Calculated properties

When Zr4TiN5 in R-3m is calculated with DFT-r2SCAN, the volume per atom is 12 Å3/atom.
We ran DFT-PBEsol on Lu4CO3 in Cmmm and found that its volume per atom is 13 Å3/atom.
When AlCuNi in Imma, #74 (at p = 6 GPa) is calculated with rVV10, the volume per atom is 12 Å3/atom.
We ran DFT-PBEsol on Mg6SeS2Te3 in P31m (+1% biaxial strain in the (0001) plane) and found that its volume per atom is 28 Å3/atom.
When CaNi5Se6 in C2/m is calculated with DFT-PBEsol, the volume per atom is 17 Å3/atom.
When Pt2W3Ta in Cmmm, #65 is calculated with DFT-PBEsol, the volume per atom is 16 Å3/atom.
When C2H8IN in C2/m, #12 is calculated with r2SCAN+D3(BJ), the volume per atom is 11 Å3/atom.
We ran MS1 on ZrNa2SeO6 in R-3, #148 (remark: doubtful: the cell isn't fully relaxed) and found that its volume per atom is 11 Å3/atom.
We ran PET-MAD-S 1.6 (machine-learned potential) on MgCd5S6 in C222 and found that its volume per atom is 25 Å3/atom.
We ran DFT-r2SCAN on ZnCdMg2Te4 in Cm, #8 and found that its volume per atom is 33 Å3/atom.
We ran DFT-r2SCAN on Ga2Ru3Mo3 in R3m, #160 and found that its volume per atom is 14 Å3/atom.
We ran DFT-PBEsol on Mo6W in C2/m, #12 (biaxial ε∥ = +1.6%, (001) plane) and found that its volume per atom is 16 Å3/atom.
As measured, Sc2Te3 (Fddd) has a volume of 29.41 Å³/atom (298 K, diffraction). We ran MACE-MPA-0 (machine-learned potential) on Sc2Te3 in R-3c and found that its volume per atom is 31 Å3/atom.
In experiments on unstrained Mn2Ga5 (P4/mbm), the volume is 15.19 Å³/atom (293 K, diffraction). When Mn2Ga5 in P4/mbm (+2.4% biaxial strain in the (110) plane) is calculated with MACE-MPA-0 (machine-learned potential), the volume per atom is 16 Å3/atom.
We ran DFT-r2SCAN on PtZrGe2 in P4/nmm, #129 and found that its volume per atom is 17 Å3/atom.
We ran DFT-r2SCAN on VTiN2 in R-3m, #166 (under uniaxial strain of +1.2% in the [11-20] direction) and found that its volume per atom is 9 Å3/atom.